Simulation summary

Task: estimate the MS1 result for HfSi5C6 [R3].
Answer: harmonic mean of the directional hole effective masses 1.098 m_0

Task: estimate the PBEsol result for LiGeP [R3m].
Answer: mean atomic volume 18 Å3/atom

Q: What does HSE06 give for Ca3LaFe4C4 [I4mm] (biaxial ε∥ = -1.5%, (100) plane)?
A: The calculated band gap Eg is 0.0 eV.

Task: estimate the BEEF-vdW result for CsAuS2 [P4/mbm].
Answer: bulk modulus K 21 GPa

Q: What does PET-MAD-S 1.6 (machine-learned potential) give for Al6P5As [C222]?
A: The VRH shear modulus G is 46.14 GPa, the E_Hill is 115.5 GPa, the isotropic Poisson ratio (VRH) is 0.252, the empirically predicted hardness HV is 6.966 GPa, the vL (polycrystal) is 7.323 km s⁻¹ and the isotropic aggregate VS is 4.218 km s⁻¹.

Q: What does PBEsol give for La3Pb2Ga [P-3m1]?
A: The DOS near EF (about ±0.2 eV) is 0.988 states/eV per atom.

Task: estimate the LDA result for Rb2CdCl2Br2 [I4/mmm].
Answer: mean atomic volume 31 Å3/atom

Q: What does r2SCAN give for Cu2SnSTe2 [Cmc21]?
A: The ρ_calc is 5.762 g/cm3, the ⟨dNN⟩ is 2.419 Å, the lattice parameter a is 12.54 Å, the unit-cell edge length b is 7.138 Å, the lattice constant c is 6.864 Å and the average distance from Te to its 4 nearest neighbors is 2.630 Å.

Task: estimate the LDA (VWN) result for SrBe2PAs [I4mm].
Answer: harmonic mean of the directional hole effective masses 0.171 m_0

Task: estimate the PBEsol result for rock-salt CaO [Fm-3m] (+1.6% uniaxial strain along [110]) (remark: without LO-TO splitting).
Answer: maximum zone-center phonon frequency (no LO-TO splitting) 286 1/cm
Measurements on unstrained CaO (Fm-3m) find a highest zone-centre phonon of 295 cm⁻¹ (infrared dielectric response).

Task: estimate the PBEsol result for Ni5GeAl [P4/mmm].
Answer: DOS near EF (about ±0.2 eV) 0.951 states/eV per atom, VRH shear modulus G 57.48 GPa, E_Hill 154.7 GPa, C11 226.9 GPa, C12 131.3 GPa and C13 155.5 GPa

Task: estimate the SevenNet-0 (machine-learned potential) result for Mg2RuInGa2 [C2/m].
Answer: bulk modulus K 66 GPa

Task: estimate the PBEsol result for Zr3ZnAl2 [P4/mmm].
Answer: lowest Γ-point phonon frequency excluding acoustic modes (imaginary reported as negative) 99.65 1/cm, ρab (phonon-limited, 300 K) 26.36 μΩ cm, c-axis ρe-ph at room temperature 65.88 μΩ cm, EPC constant λ 0.658 and mean free path le of conduction electrons at room temperature 3.579 nm

Q: What does optB88-vdW give for Hf3Se2Te4 [P-3m1]?
A: The mean atomic volume is 30 Å3/atom.

Task: estimate the PET-OMat-S (machine-learned potential) result for Os2O5 [C2/m].
Answer: bulk modulus K 110 GPa

Q: What does HSEsol give for 2H delafossite CuAlO2 (biaxial ε∥ = +0.8%, (10-10) plane)?
A: The calculated lowest direct band-gap energy E_dir is 3.866 eV, the strain energy per atom is 1.994 meV/atom and the mean in-plane normal stress in the tension-positive convention is 4.033 GPa.

Q: What does vdW-DF3-opt2 give for ZrTiZn2Cu2In2 [P-4m2]?
A: The mean atomic volume is 16 Å3/atom.

Q: What does PET-OMAD-S (machine-learned potential) give for Mo6AlSn [Pm-3]?
A: The mean atomic volume is 16 Å3/atom.

Task: estimate the PBEsol result for ScZnAlO4 [R3m] (-2.4% [0001] uniaxial strain).
Answer: strain energy per atom 4.494 meV/atom and uniaxial normal stress (compression negative) -5.306 GPa

Task: estimate the PBEsol result for HfNiCuIn [F-43m].
Answer: formation enthalpy -0.3 eV/atom

Q: What does LDA give for SrTeSO6 [R3]?
A: The formation enthalpy is -1.7 eV/atom.

Q: What does r2SCAN give for SnPbGe4 [Imm2]?
A: The lattice parameter a is 4.208 Å, the unit-cell edge length b is 12.85 Å, the lattice constant c is 6.106 Å, the ρ_calc is 6.199 g/cm3, the ⟨dNN⟩ is 2.548 Å and the minimum first-shell coordination distance d_min of Sn is 2.656 Å.

Task: estimate the HSEsol result for MgCdSe2 [P-4m2] (biaxial ε∥ = -3.6%, (001) plane).
Answer: calculated band gap Eg 2.3 eV

Q: What does PBEsol give for Au2PdInSb [P3m1]?
A: The mean atomic volume is 21 Å3/atom.